OsSb2 (space group Pnnm) | SevenNet-l3i5 (machine-learned potential) | formation energy -0.02 eV/atom; vs lab value: formation enthalpy -22.2 kJ/mol (powder, high-temperature direct synthesis calorimetry)
L12 Mn$_{3}$Ge, +1% biaxial strain in the (001) plane | DFT-PBEsol | density of states within about 0.2 eV of the Fermi level 1.124 states/eV per atom | mean Fermi velocity 1.885 10⁵ m/s | spin polarisation near the Fermi level 60.92 % | largest spin moment on one atom 1.700 μB | energy relative to the unstrained cell 0.751 meV/atom | mean in-plane stress, positive in tension 1.011 GPa; vs lab value: unstrained Mn3Ge (Pm-3m): ordered moment 0.87 μB (powder, for Mn, saturation magnetisation per Mn)
ScInN2 (space group I41/amd), +0.75% biaxial strain in the (001) plane | MN15 | calculated smallest direct gap 4.386 eV
Cs2AgAuTe2 (space group P-6m2) | r2SCAN50 | calculated band gap 2.65 eV
monoclinic silver carbonate, at 4 GPa | DFT-PBEsol | shear modulus (Hill average) 21.33 GPa | Young's modulus (Hill average) 59.55 GPa | Poisson's ratio (Hill average) 0.396 | longitudinal speed of sound in a polycrystal 4.323 km/s | transverse speed of sound in a polycrystal 1.796 km/s
NbWSiP (space group Imm2) | TM | calculated band gap 0.00 eV
CaAl2SiSn (space group P3m1) | N12 | formation energy -0.14 eV/atom
Mn3Rh (space group Pm-3m) | AM05 | density of states within about 0.2 eV of the Fermi level 1.444 states/eV per atom | mean Fermi velocity 3.117 10⁵ m/s